DFT results

Q: What does r2SCAN give for Be4ZnCd3S2Te6 (Fmm2)?
A: The cell volume per atom is 25.3 Å^3/atom.

Task: estimate the CHGNet 0.3.0 (machine-learned potential) result for Co2Si (P63/mmc).
Answer: cell volume per atom 10.7 Å^3/atom
Experimentally, Co2Si (Pnma) has a volume of 10.89 Å³/atom (diffraction).

Q: What does mBEEF give for ordered Ta0.25Nb0.75Zn (#107)?
A: The cell volume per atom is 16.5 Å^3/atom.

Q: What does PBEsol give for Co3Pt3Ni2 (#71)?
A: The cell volume per atom is 12.3 Å^3/atom.

Q: What does r2SCAN give for CaLaInGa (#216)?
A: The cell volume per atom is 27.9 Å^3/atom.

Task: estimate the PET-OMat-S (machine-learned potential) result for Rb2NaRhCl6 (#164).
Answer: cell volume per atom 30.2 Å^3/atom

Task: estimate the PBEsol result for BaLaMg5Si3 (#44).
Answer: cell volume per atom 23.5 Å^3/atom

Task: estimate the vdW-DF2 result for Li2IrI3Br3 (#1).
Answer: cell volume per atom 31.1 Å^3/atom

Task: estimate the SevenNet-l3i5+D3(BJ) (machine-learned potential) result for ordered Sn0.5Ge0.5SeS (#1).
Answer: cell volume per atom 26.3 Å^3/atom

Task: estimate the rVV10 result for ZrSnSe4 (#36).
Answer: cell volume per atom 27.4 Å^3/atom

Q: What does PBEsol give for Mg2Pt3Pd8 (P-1)?
A: The cell volume per atom is 14.8 Å^3/atom.

Q: What does r2SCAN give for K2N2F (#12)?
A: The cell volume per atom is 18.3 Å^3/atom.

Task: estimate the r2SCAN result for ordered Cd0.75Zn0.25Se (#121).
Answer: cell volume per atom 27.1 Å^3/atom

Q: What does r2SCAN give for TiV5Mn4 (#123)?
A: The cell volume per atom is 12.3 Å^3/atom.

Q: What does PBEsol give for K2BaCd2Te4 (#12)?
A: The cell volume per atom is 37.2 Å^3/atom.

Task: estimate the PBEsol result for BaCa2Sn (#63).
Answer: cell volume per atom 38.2 Å^3/atom

Task: estimate the PBEsol result for ordered Mg0.5Hg0.5GeAs2 (#5).
Answer: cell volume per atom 24.9 Å^3/atom

Task: estimate the r2SCAN result for Cs2Te3 (#36).
Answer: cell volume per atom 47.1 Å^3/atom

Q: What does r2SCAN give for Pt5NiGe3 (#38)?
A: The cell volume per atom is 14.9 Å^3/atom.

Task: estimate the r2SCAN+D3(BJ) result for NpOI (P4/nmm).
Answer: cell volume per atom 24.7 Å^3/atom
In experiments on it, the volume is 25.14 Å³/atom (diffraction).

Q: What does HSE06 give for Rb2AgCl7 (C2/m)?
A: The cell volume per atom is 32.6 Å^3/atom.

Task: estimate the PET-OMat-S (machine-learned potential) result for Hf4Fe (#87).
Answer: cell volume per atom 19.6 Å^3/atom

Q: What does r2SCAN give for HfVO4 (#13)?
A: The cell volume per atom is 10.3 Å^3/atom.

Q: What does r2SCAN give for MgSnFeF6 (#5)?
A: The cell volume per atom is 14.1 Å^3/atom.

Task: estimate the LDA result for VIrAl2 (#225).
Answer: cell volume per atom 13.5 Å^3/atom

Task: estimate the EAM (force field) result for L21 TiCo2Al.
Answer: cell volume per atom 13.8 Å^3/atom

Q: What does HISS give for Nb4Cr3 (#191)?
A: The cell volume per atom is 15.1 Å^3/atom.

Q: What does PBEsol give for Ta3TiV4Si4 (#107)?
A: The cell volume per atom is 14.3 Å^3/atom.

Q: What does PET-MAD-S 1.6 (machine-learned potential) give for Y2RhPd (#139)?
A: The cell volume per atom is 20.7 Å^3/atom.

Q: What does PBEsol give for CdZn2HgSe3Te (Cm)?
A: The cell volume per atom is 26.7 Å^3/atom.

Q: What does PET-OMat-S (machine-learned potential) give for tetragonal gadolinium niobate?
A: The cell volume per atom is 13.2 Å^3/atom.

Q: What does r2SCAN give for ordered Na0.5Li0.5RaAgAs2 (#21)?
A: The cell volume per atom is 24.6 Å^3/atom.